* natroxalate (NaCO2): HSE06@PBE theoretical minimum direct band gap 5.253 eV
* SrSnO$_{2}$ (Cmc2$_{1}$): r2SCAN+rVV10 (remark: doubtful: it includes the strain energy of another functional's geometry) ΔH$_{f}$ -2.20 eV per atom
* In2O3 (C2/m), +0.5% uniaxial strain along [001]: PBEsol volume 13.2 Å³ per atom; vs experimental value: unstrained In2O3 (R-3c): volume 12.61 Å³/atom (diffraction)
* PtCo$_{3}$Si$_{4}$ (Amm2), +3.38% shear, axes [100] and [001]: PBEsol DOS near E$_{F}$ (about ±0.2 eV) 0.590 states/eV per atom, spin polarization near E$_{F}$ -28.89 %, maximum atom-resolved spin moment 0.438 Bohr magnetons, strain-induced change in total energy 5.091 meV atom⁻¹, shearing stress (τ) 4.103 GPa